At the r²SCANh level, cubic Hf₃N₄ shows an E_f of -1.81 eV atom⁻¹.
According to HSE06 hybrid DFT, La₃SnN₂ (C2/m) has an E_f of -1.09 eV atom⁻¹.
At the r2SCAN meta-GGA level, tetragonal NbRu shows an E_f of -0.23 eV atom⁻¹.
At the r²SCAN+rVV10 level, LaNb(PO₄)₂(SO₄) (Cc) shows an E_f of -2.54 eV atom⁻¹.
According to r²SCAN+rVV10, HgReO₄ (P2₁/c) has an E_f of -1.43 eV atom⁻¹.
At the r2SCAN meta-GGA level, GdClF₂ (Cmcm) shows an E_f of -3.81 eV atom⁻¹.
At the r²SCAN0 level, Ba₂₃Sr₈AgO₃₂ (P4/mmm) shows an E_f of -2.67 eV atom⁻¹.
According to HSE06 hybrid DFT, CaReN₃ (C2/c) has an E_f of -0.50 eV atom⁻¹.
At the r2SCAN meta-GGA level, YNiSn (Pnma) shows an E_f of -0.71 eV atom⁻¹.
At the r²SCAN+rVV10 level, Ti2Ni-type Hf₂Rh shows an E_f of -0.63 eV atom⁻¹. In the lab, Hf2Rh (Fd-3m) shows a formation enthalpy of -201 kJ/mol (give or take 0.016).
According to r²SCAN+rVV10, SrCa₂CdO₄ (Cmmm) has an E_f of -2.71 eV atom⁻¹.
At the r²SCAN+U level, HgMnTeO₆ (P312) shows an E_f of -1.27 eV atom⁻¹.